Band gap, by material and method

α-Bi2Mo3O12: calculated: LDA 2.25 eV; r2SCAN 2.90 eV; PBE0 4.71 eV | expt.: 2.88 eV
C4H4Br4O4Pb3 (Pbcn): calculated: r²SCAN+rVV10 3.61 eV; HSE06 4.14 eV | expt.: 3.71 eV (optical gap, at an unstated temperature, from a Tauc plot of absorption)
Zn2In2S5 (R3m): calculated: GW (G0W0 from r²SCAN) 1.10 eV; PBE0 1.42 eV; PBEsol 0.15 eV | expt.: 2.62 eV (IIIa, 300 K, direct, E perpendicular to c, reflection); 2.65 eV (IIIa, 77 K, direct, E perpendicular to c, reflection)
Pb2WO5 (C2/c): calculated: PBEsol 1.55 eV; HSE06 2.97 eV; r2SCAN 2.30 eV | expt.: 3.4 eV (powder, UV/Vis reflectance edge)
CrRhAs (P-62m): calculated: PBE 0.00 eV; r2SCAN 0.00 eV | expt.: 0 eV (a metal, no gap)
CdI2-type CaI2 (P-3m1): calculated: rVV10 3.23 eV; DD-RSH-CAM 5.88 eV; r2SCAN 4.15 eV | expt.: 6.0 eV
LuRhO3 perovskite: calculated: r²SCAN+rVV10 1.38 eV; HSE06 2.78 eV; r2SCAN 1.37 eV | expt.: 2.2 eV
Tl2HgSnSe4 (I-42m): calculated: PBE 0.78 eV; HSE06 1.13 eV; r2SCAN 1.04 eV | expt.: 1.26 eV